First-principles data

Formula	Space group	Case	measured	Functional	Remark	Result
Ti3GeC2	P63/mmc	-	-	r2SCAN+rVV10	the same as without the splitting, since it is a metal in r²SCAN+rVV10	highest zone-centre mode frequency (LO/TO splitting included) 681 cm^-1
cesium copper iodide CsCu2I3	Cmcm	-	volume 35.30 Å³/atom (diffraction)	revTPSS	-	atomic volume 35.2 Å³ per atom
LaOBr	P4/nmm	on the r2SCAN structure	optical gap 5.35 eV (powder, diffuse reflectance edge)	DD-RSH-CAM with spin-orbit coupling	-	calculated smallest valence-to-conduction band separation at the same k-point 6.24 eV
θ-CuAl2	I4/mcm	-	a = 6.062, c = 4.89 Å (tetragonal)	revPBE+D3	-	a 5.923 angstrom; c-axis lattice parameter 4.765 angstrom